With GGA-PBEsol, we obtain for tetragonal Sc2HfTaO (P4/mmm, No. 123) a density of states within about 0.2 eV of the Fermi level of 0.847 states/eV per atom, a shear modulus (Hill average) of 76.30 GPa, a Young's modulus (Hill average) of 192.9 GPa, an elastic constant C11 of 209.4 GPa, an elastic constant C12 of 99.74 GPa and an elastic constant C13 of 97.83 GPa.
Calculations on rhombohedral MgRh5 (R32, No. 155) (biaxially strained by -2.4% in the (0001) plane) with WC yield a density of states within about 0.2 eV of the Fermi level of 1.398 states/eV per atom.
Calculations on rhombohedral Li2Hg2PSb (R3m, No. 160) (-1.5% [1-100] uniaxial strain) with DFT-LDA yield a density of states within about 0.2 eV of the Fermi level of 0.108 states/eV per atom, an energy relative to the unstrained cell of 0.886 meV/atom and a uniaxial stress, positive in tension of -0.895 GPa.
With HSE, we obtain for orthorhombic Ta4Pt (Fmmm, No. 69) a density of states within about 0.2 eV of the Fermi level of 0.793 states/eV per atom.
Calculations on HfRh (Cmcm) with WC yield a density of states within about 0.2 eV of the Fermi level of 0.600 states/eV per atom and a mean Fermi velocity of 4.213 10⁵ m/s.
With r2SCAN+SOC, we obtain for cubic BaLaPt4 (F-43m, No. 216) (fixed CaLaPt4 cell) a density of states within about 0.2 eV of the Fermi level of 0.611 states/eV per atom.
With r²SCAN, we obtain for Ca2InGaN2 (P4mm) (at 3 GPa) a density of states within about 0.2 eV of the Fermi level of 0.128 states/eV per atom.
Calculations on tetragonal HfPd6Zn (P4/mmm, No. 123) (biaxially strained by +0.75% in the (001) plane) with WC yield a density of states within about 0.2 eV of the Fermi level of 0.826 states/eV per atom.
With GGA-PBEsol, we obtain for tetragonal ordered Mg0.2Zn0.8 (I4/m, No. 87) a density of states within about 0.2 eV of the Fermi level of 0.314 states/eV per atom, a Drude plasma energy (mean over directions) of 9.503 eV, a Drude plasma energy (in the basal plane) of 9.703 eV, a Drude plasma energy (along c) of 9.089 eV, a resistivity times mean free path, ρλ (mean over directions) of 7.218 10⁻¹⁶ Ω m² and a resistivity times mean free path, ρλ (in the basal plane) of 6.967 10⁻¹⁶ Ω m².
Calculations on cubic ScPdNiGa (F-43m, No. 216) with GGA-PBEsol yield a density of states within about 0.2 eV of the Fermi level of 0.546 states/eV per atom, a mean Fermi velocity of 5.397 10⁵ m/s, a shear modulus (Hill average) of 37.70 GPa, a Young's modulus (Hill average) of 104.2 GPa, an elastic constant C11 of 173.3 GPa and an elastic constant C12 of 132.9 GPa.
With DFT-LDA, we obtain for tetragonal Ru3Zn (P4/mmm, No. 123) a density of states within about 0.2 eV of the Fermi level of 1.142 states/eV per atom and a mean Fermi velocity of 3.808 10⁵ m/s.
With DFT-LDA, we obtain for tetragonal LaAg2SnGe (I4mm, No. 107) a density of states within about 0.2 eV of the Fermi level of 0.239 states/eV per atom.
Calculations on tetragonal In3Ir2Ag (P4/mmm, No. 123) (fixed Cd3Ir2Ag cell) with PBEsol+SOC yield a density of states within about 0.2 eV of the Fermi level of 0.534 states/eV per atom.
Calculations on tetragonal Sr2Cr3As2O2 (I-4m2, No. 119) (biaxially strained by -2% in the (001) plane) with r²SCAN yield a density of states within about 0.2 eV of the Fermi level of 0.364 states/eV per atom, a spin polarisation near the Fermi level of 24.63 %, a largest spin moment on one atom of 3.251 μB, an energy relative to the unstrained cell of 8.699 meV/atom and a mean in-plane stress, positive in tension of -4.039 GPa. Experimentally, unstrained Sr2Cr3As2O2 (I4/mmm) has an ordered moment of 3.1 μB (for Cr, 4 K, neutron powder diffraction).
Calculations on rhombohedral Nb2B (R-3m, No. 166) (fixed Zr2B cell) with HSE12s yield a density of states within about 0.2 eV of the Fermi level of 0.943 states/eV per atom.
Calculations on orthorhombic Pt3In4 (Cmmm, No. 65) with WC yield a density of states within about 0.2 eV of the Fermi level of 0.275 states/eV per atom.
With rev-vdW-DF2, we obtain for tetragonal La4Ag3Zn (P4/mmm, No. 123) a density of states within about 0.2 eV of the Fermi level of 1.046 states/eV per atom.
Calculations on tetragonal zirconium disilicide (ZrSi2) (I4/mmm, No. 139) with HSE12s yield a density of states within about 0.2 eV of the Fermi level of 0.619 states/eV per atom and a mean Fermi velocity of 5.816 10⁵ m/s.
With HISS+SOC, we obtain for Ta2AlC MAX phase a density of states within about 0.2 eV of the Fermi level of 0.284 states/eV per atom.
With r2SCAN+SOC, we obtain for tetragonal dihafnium silicide (Hf2Si) (I4/mcm, No. 140) (uniaxially strained by +2% along [110], zero transverse strain) a density of states within about 0.2 eV of the Fermi level of 0.333 states/eV per atom, an energy relative to the unstrained cell of 6.188 meV/atom and a uniaxial stress, positive in tension of 5.263 GPa.
Calculations on tetragonal TiVCo2Bi2 (P-4m2, No. 115) with DFT-LDA yield a density of states within about 0.2 eV of the Fermi level of 0.817 states/eV per atom, a spin polarisation near the Fermi level of 90.78 % and a largest spin moment on one atom of 1.105 μB.
With r²SCAN, we obtain for tetragonal Pd5InSb (P4/mmm, No. 123) a density of states within about 0.2 eV of the Fermi level of 0.191 states/eV per atom.
With HSE, we obtain for trigonal CaY2Te3 (P-3m1, No. 164) a density of states within about 0.2 eV of the Fermi level of 0.282 states/eV per atom.
With GGA-PBEsol, we obtain for hexagonal BaCdCu (P-6m2, No. 187) a density of states within about 0.2 eV of the Fermi level of 0.650 states/eV per atom, a mean Fermi velocity of 5.492 10⁵ m/s, a shear modulus (Hill average) of 9.86 GPa, a Young's modulus (Hill average) of 27.09 GPa, an elastic constant C11 of 57.23 GPa and an elastic constant C12 of 43.81 GPa.